Calculated properties

crystal; symmetry; system; method; remark; result; experimental value
Cs2HgTe2; I4/mmm; -; r2SCAN+rVV10; -; "theoretical density 4.38 g cm⁻³; E_compound − E_competing phases 80 meV atom⁻¹; cohesive energy Ec 2.34 eV atom⁻¹"; -
Ca6ZrSe8; Fm-3m; -; HSE06 hybrid DFT; -; "calculated smallest valence-to-conduction band separation at the same k-point 2.54 eV; calculated SOC-corrected band gap 2.38 eV"; -
CdZn3S4; Pmn21; -; r2SCANh, of the electrons alone, at long wavelengths; -; "optical anisotropy Δn 0.023; n 2.272"; -
Zr3Ni3Sb4; I-43d; temperature: 300; DFT (PBEsol); -; "largest principal value of the PBEsol BTE lattice thermal conductivity tensor at 300 K 4.54 W/mK; average κL at 300 K without isotope scattering (PBEsol, phonon BTE) 4.91 W/mK; relative contribution of four-phonon processes to the scattering of heat-carrying modes at 300 K, from the Boltzmann transport equation with the PBEsol functional 4.0 %; MFP above which phonons contribute half of κL at 300 K from the Boltzmann transport equation with PBEsol 39.0 nm; lattice thermal conductivity along the a axis at 300 K from the Boltzmann transport equation with the PBEsol functional 4.54 W/mK; κL along b at 300 K (BTE, PBEsol) 4.54 W/mK"; thermal conductivity = 4.3 W/(m K) (polycrystal, 295 K, measured total thermal conductivity)
RbSnS3; P-1; start: r²SCAN, carriers: electrons; G0W0 from r2SCAN; -; "G0W0 electron effective mass along the lightest direction 0.37 m0; G₀W₀ conduction-band effective mass in the heavy-mass direction 1.85 m0; assured G0W0 electron DOS effective mass 0.88 m0; electron complexity factor (G0W0) 1.3; assured n-type complexity factor calculated with G0W0 1.3"; -
Ag2CdZn3Ga2S8; P-4; (101) surface; r2SCAN+rVV10; -; E_surf 0.68 J m-2; -
CaMn2SnO6; R3; -; Boltzmann equation in r2SCAN+U; -; "off-diagonal share of the phonon thermal conductivity at 300 K in an r2SCAN+U BTE calculation 4.00 %; mean fractional linewidth ⟨Γ/ω⟩ at T = 300 K from the r2SCAN+U phonon Boltzmann equation 1.70 %"; -
Rb3Ag3P2; R-3m; -; Boltzmann equation in r2SCAN+rVV10; -; "off-diagonal fraction κOD/κL at 300 K (BTE, r2SCAN) 11.26 %; lattice thermal conductivity anisotropy ratio κ_max/κ_min at 300 K (BTE, r2SCAN) 1.10; κ_lat along the lowest-conductivity axis (T = 300 K, BTE, r²SCAN) 0.84 W/mK; ⟨Γ/ω⟩ (phonon BTE, r2SCAN, 300 K) 2.91 %; κl,avg (300 K, phonon BTE, r2SCAN) 0.90 W/mK"; -
ScAlCO; R-3m; -; r2SCAN meta-GGA; -; ε_elec from r2SCAN 7.82; -
SbAs3Te6; P21/m; -; HSE06 hybrid DFT; -; calculated smallest valence-to-conduction band separation at the same k-point 0.77 eV; -
Cu2Se3; Pmma; (211) surface; r2SCAN meta-GGA; -; E_surf 0.34 J m-2; -
NiSi2 (nickel disilicide); Fm-3m; (111) facet, ISPIN = 1; DFT (PBEsol); -; E_surf 1.23 J m-2; -
Bi6NpO12; R-3; temperature: 300; HSE06+D3; without scattering by spins; "maximum directional lattice thermal conductivity κ_lat at T = 300 K (BTE with HSE06 force constants) 2.80 W/mK; average isotopically pure lattice thermal conductivity at 300 K (BTE, HSE06) 2.25 W/mK; lattice thermal conductivity along the a axis at 300 K from the Boltzmann transport equation with HSE06 1.98 W/mK; κ_lat along the b axis at 300 K from the phonon Boltzmann equation in HSE06 1.98 W/mK; lattice part of the thermal conductivity parallel to c at 300 K (Boltzmann transport theory, HSE06 hybrid DFT) 2.80 W/mK"; -
half-Heusler ZrIrAs; -; -; G0W0 from r2SCAN (with r2SCAN's spin-orbit coupling added); -; "calculated Eg^dir (G0W0+SOC) 0.65 eV; calculated offset of the smallest direct gap above the band gap in G0W0 with SOC 0.00 eV"; -
Nb5Ge; Cmmm; (100) surface; r2SCAN meta-GGA; -; work function Φ 4.45 eV; -
Mg2Al3CrS8; R-3m; -; r2SCAN meta-GGA; -; "theoretical density 2.76 g cm⁻³; E_compound − E_competing phases 12 meV atom⁻¹; cohesive energy Ec 4.30 eV atom⁻¹"; -
AgMgInTe3; Cm; -; r2SCAN+rVV10; -; "hole effective mass in the heaviest direction 33.66 m0; separation ΔE between the top valence band and the next lower band at the hole band edge 1.13 eV; minimum VB1–VB2 splitting over states near the VBM 0.27 eV; depth of the highest opposite-spin valence state below the valence band maximum 0.00 eV"; -
GeAsSe; Pnna; -; HSE06+D3; -; net magnetization 0.00 μB/atom; -
P8Te3; R-3m; -; r2SCAN+D4; -; "rigidity modulus 13 GPa; tensile modulus 35 GPa"; -
Ga2Se5; C2/m; -; HSE06 hybrid DFT; -; calculated smallest valence-to-conduction band separation at the same k-point 2.13 eV; -
In3AsSe2S; Pmn21; -; r2SCAN+rVV10; -; incompressibility 31 GPa; -
SrAgGe2; Cmcm; (151) facet; r2SCAN meta-GGA; -; E_surf 0.73 J m-2; -
wurtzite HgSe; P63mc; -; r2SCAN meta-GGA; -; formation energy from the elements -0.25 eV atom⁻¹; HgSe (F-43m): formation enthalpy = -43.3 kJ/mol
MnNbCl6; P-31c; -; r2SCAN+U; -; formation energy from the elements -1.54 eV atom⁻¹; -
chalcopyrite silver aluminum selenide; -; -; an optimally tuned hybrid with spin-orbit coupling; -; calculated electronic band gap 2.91 eV; band gap = 2.7 eV (powder, diffuse reflectance)
Al11O15N; P1; -; Boltzmann equation in the hybrid HSE06; -; "off-diagonal share of the lattice thermal conductivity at 300 K in an HSE06 BTE calculation 2.75 %; ratio of largest to smallest principal lattice thermal conductivity at 300 K from the phonon Boltzmann equation at the HSE06 level 1.17; lattice thermal conductivity along the least conductive direction at 300 K (BTE, HSE06) 25.62 W/mK; HSE06 mean relative line width of the phonon modes at 300 K from the Peierls-Boltzmann equation 0.74 %; directionally averaged HSE06 κL at 300 K 28.05 W/mK"; -
KLaTe2; R-3m; -; r2SCAN meta-GGA; -; incompressibility 27 GPa; -
Ni2Mn3O8; P63mc; temperature: 300; Boltzmann equation in r2SCAN+U+rVV10; -; "mean fractional linewidth ⟨Γ/ω⟩ at T = 300 K from the r2SCAN+U phonon Boltzmann equation 1.10 %; off-diagonal share of the phonon thermal conductivity at 300 K in an r2SCAN+U BTE calculation 4.00 %"; -
BiInTe2; R-3m; (10-17) facet; r2SCAN+rVV10; -; E_surf 0.38 J m-2; -
ScIn3S6; R3; -; MPB, on r2SCAN+rVV10 with the gap of HSE06; -; minimum center-to-center spacing of two waveguides at a wavelength of 1550 nm 1397 nm; -
HgPb2Sb2; R-3m; -; r2SCAN+rVV10, for the best-conducting or the mean polarisation; -; energy of the lowest-lying plasmon mode for the most conducting or the mean polarization 12.80 eV; -
BiScSe; P4/nmm; -; r2SCAN meta-GGA; -; "rigidity modulus 33 GPa; tensile modulus 82 GPa"; -